## SrIrIn (space group P4/nmm)
r2SCAN meta-GGA results
ρ: 8.25 g/cm3
formation energy ΔEcp relative to the most competing phases: 80 meV atom⁻¹
E_coh: 4.19 eV atom⁻¹
DOS at the Fermi level: 0.15 per eV per atom

## PdTe6O13(3-1-21) (space group #148)
r²SCAN+rVV10 results
remark: perhaps lowered by a distortion
surface energy γ: 0.59 J/m^2

## Mn4SiSe2 (space group #139)
r2SCAN meta-GGA results
max. atomic moment: 3.96 Bohr magnetons
volume magnetization μ0M: 0.00 T
energy by which FM order is favored over the best competing order: -344 meV per magnetic atom

## Sc2Cr3S12 (space group P321)
r2SCAN meta-GGA results
remark: the magnetic order is undecided
max. atomic moment: 2.84 Bohr magnetons
volume magnetization μ0M: 0.29 T
energy by which FM order is favored over the best competing order: 0.0 meV per magnetic atom

## Fe6InRh5O18 (space group P-31m)
r²SCAN+U results
calculated energy band gap: 0.53 eV

## MgSc2ZrO6 (space group #146)
AFQMC on cohesion (with the RPA's size correction) results
cohesive energy from auxiliary-field quantum Monte Carlo: 6.84 eV atom⁻¹
correlation fraction of the cohesive energy (E_coh^corr/E_coh): 30 %

## Zr3Be3Si2B (space group #189)
a learned potential, harmonic, on a structure that the potential relaxed and DFT didn't results
frequency of the softest zone-centre optic mode with a machine-learning interatomic potential (negative when imaginary): 173 1/cm
ω_max(Γ) (MLIP, no LO-TO splitting): 719 1/cm
phonon ω_min over cell-doubling q (ML potential, < 0 if imaginary): 134 1/cm
frequency of the most unstable phonon mode with a machine-learned interatomic potential (negative, or 0 if all modes are stable): 0 1/cm
highest phonon frequency from a machine-learned interatomic potential: 719 1/cm
average phonon frequency from a machine-learning interatomic potential: 378 1/cm

## Cu2HgO4 (space group #2)
r²SCAN+rVV10 results
volume per atom: 12.7 Å³ per atom

## Bi2CrS4 (space group #12)
r²SCAN+rVV10 results
ρ: 5.76 g/cm3
formation energy ΔEcp relative to the most competing phases: 101 meV atom⁻¹
E_coh: 3.57 eV atom⁻¹

## iron sesquioxide (Fe2O3) (space group #12)
r²SCAN+U results
volume per atom: 11.0 Å³ per atom
lab value: Fe2O3 (R-3c): volume 10.06 Å³/atom (diffraction)

## Li15PdTe8 (space group #216), u: 2.0, j: 0.7, double counting: fixed, bands: r2scan, kelvin: 600
r²SCAN+DMFT at 600 K with U = 2 eV, J = 0.7 eV and a fixed double counting results
relative DMFT spectral weight of the magnetic ions at the poorer gap edge (taken as 0 for no gap or a gap set by a wide band): 0.00 %

## Cu3WO5 (space group #12)
r²SCAN+U results
calculated energy band gap: 0.33 eV

## BaMn2N2 (space group #139)
r2SCAN meta-GGA results
ρ: 6.28 g/cm3
E_coh: 4.28 eV atom⁻¹

## Fe2VO5 (space group C2/c)
r²SCAN+U results
max. atomic moment: 3.96 Bohr magnetons
volume magnetization μ0M: 0.00 T
energy by which FM order is favored over the best competing order: -71 meV per magnetic atom

## RuNb2O6 (space group #18)
r2SCAN meta-GGA results
enthalpy of formation: -2.42 eV atom⁻¹

## MoNi4P (space group C2/m)
r2SCAN meta-GGA results
volume per atom: 11.4 Å³ per atom